| compound | symmetry | system | functional | remark | result | observed |
|---|---|---|---|---|---|---|
| HfSi3O8 | P2/m | - | PBE0@PBE | - | calculated band gap 4.45 eV | - |
| NbTiSiGe | Pmmm | at 5 GPa | PBE | - | volume 15.4 Å³/atom | - |
| MnFePdNi | Pmmm | - | r2SCAN | - | net moment 2.07 μB/atom | - |
| Nd2VCrO6 | P4/mmm | - | PBE | - | lattice constant a 3.871 Å; lattice constant c 7.691 Å; density 7.024 g/cm³; mean distance to the nearest neighbour 2.080 Å; shortest distance from Nd to its first shell of neighbours 2.694 Å; longest distance from Nd to its first shell of neighbours 2.763 Å | - |
| VPtS4 | P2/m | - | HSE06 | - | largest spin moment on one atom 1.075 μB | - |
| GeBiSbTe4 | - | two-dimensional (2D) nanosheet, +0.5% in-plane biaxial strain | PET-OMat-S (machine-learned potential) | - | energy relative to the unstrained cell 0.281 meV/atom; mean in-plane stress, positive in tension 0.379 N/m | - |
| A15 Ta3Au | Pm-3n | - | PBEsol | - | volume 17.4 Å³/atom | volume = 17.78 Å³/atom (diffraction) |
| TiCoSi | P-62m | -1% axial strain in the [1-100] direction | PBE | - | lattice constant a 5.982 Å; lattice constant c 3.725 Å; density 5.787 g/cm³; mean distance to the nearest neighbour 2.405 Å; shortest distance from Ti to its first shell of neighbours 2.567 Å; longest distance from Ti to its first shell of neighbours 3.089 Å | - |
| YGe3 | Cmcm | -2% biaxial strain in the (001) plane | r2SCAN | - | lattice constant a 3.944 Å; lattice constant b 20.68 Å; lattice constant c 3.949 Å; density 6.328 g/cm³; mean distance to the nearest neighbour 2.593 Å; shortest distance from Ge to its first shell of neighbours 2.452 Å | - |
| LaNiAl2 | Cmmm | +1.5% (001) biaxial strain | PBEsol | - | longest distance from Ni to its first shell of neighbours 2.561 Å; strain normal to the (001) plane -1.304 % | - |
| cesium calcium hydride (CsCaH3) | Pm-3m | +1% (111) biaxial strain | r2SCAN+D4 | - | hole mass (harmonic mean over directions) 0.944 m_e; energy relative to the unstrained cell 0.713 meV/atom; mean in-plane stress, positive in tension 0.584 GPa | - |
| BaCuRuAs2 | I-4m2 | - | r2SCAN | - | volume 21.4 Å³/atom | - |
| Bi2FeAlO6 | R3 | +0.8% (11-20) biaxial strain | PBE | - | volume 12.5 Å³/atom | - |
| Mg3CdZn4O8 | Pm | +2% axial strain in the [001] direction | PBEsol+D3(BJ) | - | hole mass (harmonic mean over directions) 0.675 m_e | - |
| TiGe | F-43m | lattice fixed to that of SnGe | PBE | - | shear modulus (Hill average) 6.28 GPa; Young's modulus (Hill average) 17.49 GPa; elastic constant C11 33.66 GPa; elastic constant C12 23.86 GPa; elastic constant C44 7.41 GPa | - |
| Ni3Fe | Fm-3m | - | PBE | - | mean Fermi velocity 2.473 10⁵ m/s; largest spin moment on one atom 2.879 μB; energy relative to the R-3m structure 33.38 meV/atom | Ni3Fe (Cu3Au type (L1_2), Pm-3m): ordered moment = 2.97 μB (for Fe, 298 K, neutron diffraction and magnetization) |
| calcium nitride bromide (Ca2NBr) | R-3m | +0.75% (0001) biaxial strain | PBEsol | - | calculated smallest direct gap 2.335 eV | - |
| KIn2CP | P4mm | - | r2SCAN | - | volume 25.6 Å³/atom | - |
| pyrochlore lutetium titanate | - | - | PBE0 | - | calculated band gap 5.00 eV | - |
| PbSnSb2 | R3m | at 1 gigapascals | PET-MAD-S 1.6+D3(BJ) (machine-learned potential) | - | volume 38.6 Å³/atom | - |
| cubic calcium tin oxide | - | - | GLLB-SC | - | calculated band gap 4.03 eV | CaSnO3 (orthorhombic perovskite): band gap = 4.4 eV |
| InGaN2 | Cm | - | PBEsol | - | shortest distance from Ga to its first shell of neighbours 1.923 Å; longest distance from Ga to its first shell of neighbours 2.008 Å | - |
| zinc-blende ZnS | - | -1% axial strain in the [111] direction | PET-MAD-S 1.6 (machine-learned potential) | without LO-TO splitting | top optical phonon 281 cm-1 | unstrained ZnS (F-43m): highest zone-centre phonon = 278 cm⁻¹ (at 16 K, by Raman scattering) |
| Ga2AlPAs2 | P3m1 | - | PBEsol | - | hole mass (harmonic mean over directions) 0.145 m_e; shear modulus (Hill average) 44.57 GPa; Young's modulus (Hill average) 111.7 GPa; elastic constant C11 143.8 GPa; elastic constant C12 46.57 GPa | - |
| zinc-blende tin carbide | - | - | r2SCAN | - | Poisson's ratio (Hill average) 0.223; Vickers hardness (empirical estimate) 13.98 GPa; longitudinal speed of sound in a polycrystal 6.212 km/s; transverse speed of sound in a polycrystal 3.707 km/s; elastic Debye temperature 483.7 K | - |
| MoIrSi | F-43m | - | PET-OMat-S (machine-learned potential) | - | lowest optical phonon at the zone centre (negative if imaginary) 235.8 cm⁻¹ | - |
| Ge2InSbTe5 | P-3m1 | +2.4% (0001) biaxial strain | rev-vdW-DF2 | - | strain normal to the (0001) plane -2.603 % | - |
| osmium diantimonide (OsSb2) | Pnnm | under uniaxial strain of +2% in the [100] direction, other dimensions fixed | PBEsol | - | energy relative to the unstrained cell 6.985 meV/atom; uniaxial stress, positive in tension 5.175 GPa | - |
| α-MnS | Fm-3m | - | PBE | not the ground state | density 4.385 g/cm³; mean distance to the nearest neighbour 2.544 Å; lattice constant a 5.089 Å; mean distance from the Mn site to its 6 nearest neighbours 2.544 Å | density = 3.99 g/cm³ (cubic, theoretical density), a = 5.224 Å (α, 299 K, synthetic) |
| Ga3Al2P3Sb2 | R3m | - | PBEsol | - | volume 23.5 Å³/atom | - |
| BeZnSTe | Cm | - | PBEsol | - | volume 20.3 Å³/atom | - |
| VFe3N | P4/mmm | -1.5% biaxial strain in the (110) plane | PBEsol | doubtful | density of states within about 0.2 eV of the Fermi level 0.943 states/eV per atom; spin polarisation near the Fermi level -6.33 %; largest spin moment on one atom 2.194 μB; energy relative to the unstrained cell 7.679 meV/atom; mean in-plane stress, positive in tension -8.174 GPa | - |